Compound & Space group & Theory & Remark & Result & lab value \\
\hline
lithium thiogallate (LiGaS2) & I-42d, no. 122 & G0W0 with the Bethe-Salpeter equation (from r2SCAN) & - & computed optical energy gap from BSE on top of G0W0 4.74 eV; G0W0-BSE energy of the first direct exciton 4.74 eV; computed Eb of the optical-gap exciton 0.24 eV & LiGaS2 (Pna21): optical gap 4.02 eV (at 80 K, from a Tauc plot of absorption, on a single crystal) \\
PbMn2O3(CO3) & P1 & r2SCAN+rVV10 & - & max. atomic moment 4.17 μB; magnetic polarization J 0.10 T; energy by which FM order is favored over the best competing order -32 meV per magnetic atom & - \\
YSiTe & Pnma & r²SCAN & - & net spin moment 0.00 μ_B/atom & - \\
BaCdSb2 & I4/mmm & r2SCAN+rVV10 & - & net spin moment 0.00 μ_B/atom & - \\
BaZnS2 & P3m1 & DD-r2SCANH with spin-orbit coupling & - & lowest direct band-to-band transition energy minus band gap in DD-r2SCANH 0.00 eV & - \\
Ca2Zn2TiN4 & R-3m & HSE06 & - & computed band gap 1.27 eV & - \\
SiAsH & I-4, no. 82 & r2SCAN+rVV10 & - & formation energy from the elements 0.01 eV/atom & - \\
CsKSrSn4 & R3m & PBE & - & net spin moment 0.00 μ_B/atom & - \\
Ba2InO3Cl & P4/nmm, no. 129 & HSE06 & - & computed smallest valence-to-conduction band separation at the same k-point 4.10 eV & - \\
Be4BP & I41/amd, no. 141 & r²SCAN & - & ρ 2.24 g/cm^3; E_coh per atom 4.27 eV/atom; density of states at the Fermi level 0.008 per eV per atom & - \\
NaCa3MnO5 & C2/m, no. 12 & r2SCAN+U & - & formation energy from the elements -2.72 eV/atom & - \\
SrNi6 & P-31m, no. 162 & PBEsol & the magnetic order is undecided & max. atomic moment 0.55 μB; magnetic polarization J 0.33 T; magnitude of the spin polarization at the Fermi level 76 %; energy by which FM order is favored over the best competing order 2 meV per magnetic atom & - \\
Ta8NiSe & P4/nmm & r2SCAN+rVV10 & - & V/N 17.5 Å³ per atom & - \\
AgCu2CrCl6 & R-3 & PBE & - & net spin moment 0.30 μ_B/atom & - \\
Hf3Ru3SiP2 & P-62m, no. 189 & PBE & - & formation energy from the elements -1.06 eV/atom & - \\
Mn4Fe2Si2B & Amm2, no. 38 & r²SCAN & - & max. atomic moment 3.11 μB; magnetic polarization J 1.84 T; magnitude of the spin polarization at the Fermi level 36 %; energy by which FM order is favored over the best competing order 25 meV per magnetic atom & - \\
VSBr & Pmmn, no. 59 & r²SCAN & - & ρ 3.81 g/cm^3; E_coh per atom 4.15 eV/atom & - \\
LaFeO2 & R-3m, no. 166 & r2SCAN+U & - & computed band gap 0.82 eV & - \\
manganese orthovanadate (Mn3V2O8) & R-3m, no. 166 & r2SCAN+U & - & max. atomic moment 4.17 μB; magnetic polarization J 0.38 T; energy by which FM order is favored over the best competing order -20 meV per magnetic atom & Mn3V2O8 (Cmce): ordered moment 3.9 μB (for Mn, 3.04 K, neutron powder diffraction) \\
ScFe6Ge4As2 & P6/mmm & PBE & - & ρ 7.46 g/cm^3; formation energy with respect to competing phases 84 meV per atom; E_coh per atom 4.44 eV/atom; density of states at the Fermi level 0.63 per eV per atom & - \\
Ba2SbBSe5 & P-1, no. 2 & r2SCAN+rVV10 & - & formation energy from the elements -1.23 eV/atom & - \\
dichlorine oxide (Cl2O) & I41/amd, no. 141 & HSE06 & - & computed smallest valence-to-conduction band separation at the same k-point 2.85 eV & - \\
CuTa2S4 & Pmc21, no. 26 & r2SCAN+rVV10 & - & formation energy from the elements -1.10 eV/atom & - \\
Cs2CrF4 & P4/mmm & r2SCAN+U & - & ρ 3.76 g/cm^3; formation energy with respect to competing phases 79 meV per atom & - \\